- NaTaO3 (space group R3c): GGA-PBEsol unit-cell parameter a 5.500 Å, c-axis length 13.61 Å, volumetric mass density 7.039 g/cc, mean distance to the closest neighbouring atom 2.052 Å [experimental value: NaTaO3 (perovskite type, Pnma): density 7.119 g/cm³ (X-ray cell volume)]
- Cu4PdNiSn2 (space group Pmm2), -2% biaxial strain in the (001) plane: GGA-PBEsol unit-cell parameter a 4.228 Å, unit-cell parameter b 5.287 Å, c-axis length 4.899 Å, volumetric mass density 9.958 g/cc, mean distance to the closest neighbouring atom 2.576 Å, d_min(Pd–first shell) 2.649 Å
- Ba2YGaTe5 (space group Cmc21), -3.6% uniaxial strain along [001]: LDA unit-cell parameter a 4.461 Å, unit-cell parameter b 20.16 Å, c-axis length 13.24 Å, volumetric mass density 5.974 g/cc, mean distance to the closest neighbouring atom 2.902 Å, d_min(Ga–first shell) 2.573 Å [experimental value: Ba2YGaTe5 (Cmc21): a = 4.441, b = 20.035, c = 14.053 Å (153 K, diffraction, on the paper's own axes)]
- Mn3Sn (space group P63/mmc), under biaxial strain of +1.6% in the (0001) plane: GGA-PBEsol unit-cell parameter a 5.451 Å, c-axis length 4.210 Å, volumetric mass density 8.690 g/cc, mean distance to the closest neighbouring atom 2.514 Å, d_min(Sn–first shell) 2.729 Å, d_max from Sn to its first coordination shell 2.731 Å
- InGa2As2Sb (space group P3m1), ε_[1-100] = +2.4%, uniaxial: GGA-PBEsol unit-cell parameter a 4.269 Å, c-axis length 10.36 Å, volumetric mass density 5.428 g/cc, mean distance to the closest neighbouring atom 2.544 Å, d_min(Ga–first shell) 2.467 Å, d_max from Ga to its first coordination shell 2.645 Å
- TiNbO4 (space group Pca21), under biaxial strain of -3.6% in the (100) plane: GGA-PBE unit-cell parameter a 9.821 Å, unit-cell parameter b 5.136 Å, c-axis length 5.423 Å, volumetric mass density 4.972 g/cc, mean distance to the closest neighbouring atom 1.936 Å, d_min(Ti–first shell) 1.910 Å
- Ni2AsBi (space group P-6m2), -0.75% biaxial strain in the (0001) plane: GGA-PBEsol unit-cell parameter a 3.784 Å, c-axis length 5.263 Å, volumetric mass density 10.21 g/cc, mean distance to the closest neighbouring atom 2.466 Å, d_min(As–first shell) 2.487 Å, d_max from As to its first coordination shell 2.487 Å
- In2BrI (space group Cm), under biaxial strain of -1% in the (001) plane: LDA unit-cell parameter a 14.96 Å, unit-cell parameter b 4.501 Å, c-axis length 12.92 Å, volumetric mass density 5.905 g/cc, mean distance to the closest neighbouring atom 3.061 Å, d_min(Br–first shell) 2.983 Å